Simulation summary

[PET-OMAD-S+D3(BJ) (machine-learned potential)] HgGaS2 (No. 187) (remark: without LO-TO splitting): maximum zone-center phonon frequency (no LO-TO splitting) = 292 cm⁻¹
[WC] willemite-II trisilicon tetranitride (No. 220), at 16 GPa (remark: without LO-TO splitting): maximum zone-center phonon frequency (no LO-TO splitting) = 990 cm⁻¹; vs measured: Si3N4 (P63/m) at ambient pressure: highest zone-centre phonon 1047 cm⁻¹ (Raman)